First-principles data

Hf2PtNiSn2 intermetallic in R3m, +1.5% biaxial (0001) strain at constant perpendicular cell length by DFT-PBEsol => E(ε) − E(0) 8.955 meV atom⁻¹, direction-averaged in-plane stress σ_ip (positive for tension) 4.803 GPa
Mn2Ge2O7 in C2/m by PBE+U => net spin moment 0.7 μ_B/atom
HfTa2NbC4 (hafnium tantalum niobium carbide) in Cm by DFT-r2SCAN => computed E_g 0.0 eV
Ge2SbGaTe5 in P3m1, +1.2% biaxial strain in the (0001) plane by rev-vdW-DF2 => computed E_g 0.0 eV
InGa3Te4 (indium gallium telluride) in P3m1, uniaxial strain ε = +2% along [1-100] by PET-OMat-S+D3(BJ) (machine-learned potential) => E(ε) − E(0) 2.150 meV atom⁻¹, uniaxial normal stress (compression negative) 1.099 GPa
rock-salt lead telluride in Fm-3m, uniaxial strain ε = -0.75% along [111] by CHGNet 0.3.0 (machine-learned potential) (remark: without LO-TO splitting) => highest Γ-point phonon frequency 27 1/cm [experiment: unstrained PbTe (rocksalt, Fm-3m): highest zone-centre phonon 31.46 cm⁻¹ (296 K, inelastic neutron scattering)]
boron nitride, two-dimensional (2D) nanosheet, under an in-plane biaxial strain of +2% by Tersoff (force field) => lowest ω_opt(Γ) (< 0 if imaginary) 893.1 1/cm
TiSnS4 (titanium tin sulfide) in Imma, uniaxial strain ε = -1% along [100] by DFT-PBE => E(ε) − E(0) 0.689 meV atom⁻¹, uniaxial normal stress (compression negative) -0.889 GPa
manganese metagermanate ilmenite, at p = 20 GPa by rigid-ion Morse (force field) => cell volume per atom 10 Å³/atom [experiment: MnGeO3 (Pbca) at ambient pressure: volume 12.20 Å³/atom (diffraction)]
CaCoNiSb2 in I-4m2 by AM05 => net spin moment 0.1 μ_B/atom
Eu3Ni4In4 in I-43m by DFT-PBE => net spin moment 1.9 μ_B/atom
AgBiGe2P4 in I-4 by PET-OMat-S (machine-learned potential) => cell volume per atom 24 Å³/atom
wurtzite beryllium telluride in P6_3mc by SevenNet-0 (machine-learned potential) => cell volume per atom 23 Å³/atom
CoCuAl3 intermetallic in I4mm, +2% biaxial (001) strain at constant perpendicular cell length by DFT-PBE => computed E_g 0.0 eV
zinc-blende AlP in F-43m by DFT-PBE => cell volume per atom 21 Å³/atom
Cd3Zn3S4Se2 in P3m1, biaxial ε_∥ = -2%, (0001) plane by DFT-PBE => computed E_g 0.6 eV
Ga3AlN4 (gallium aluminum nitride) in P-43m, uniaxial strain ε = +1% along [111] by DFT-PBE (remark: without LO-TO splitting) => highest Γ-point phonon frequency 673 1/cm
Ga2CS in R3m by MS2 => lowest ω_opt(Γ) (< 0 if imaginary) 99.21 1/cm
HfTaC2 (hafnium tantalum carbide) in P4/mmm by DFT-PBEsol => DOS near E_F (about ±0.2 eV) 0.268 states/eV per atom, mean Fermi speed 7.978 10⁵ m/s, isotropic shear modulus μ (Hill approximation) 222.8 GPa, Young's modulus (Voigt–Reuss–Hill average) 536.1 GPa, c11 577.8 GPa, c12 206.7 GPa [experiment: HfTaC2 (alloy, Fm-3m): Young's modulus 559.3 GPa]
Ti5Pt5Ge3Si2 in R3m, biaxial ε_∥ = +1.2%, (0001) plane by DFT-PBEsol => CBM effective mass 0.53 m_e
Ti3VO8 (titanium vanadium oxide) in P-4m2 by LAK => net spin moment 0.1 μ_B/atom
ScAlN2 (scandium aluminum nitride) in P3m1 by DFT-PBEsol => computed E_g 3.1 eV
zeta phase FeZn13, +1.5% biaxial (001) strain at constant perpendicular cell length by AM05 => computed E_g 0.0 eV
ScBN2 in P4/mmm by DFT-PBEsol (remark: without LO-TO splitting) => highest Γ-point phonon frequency 720 1/cm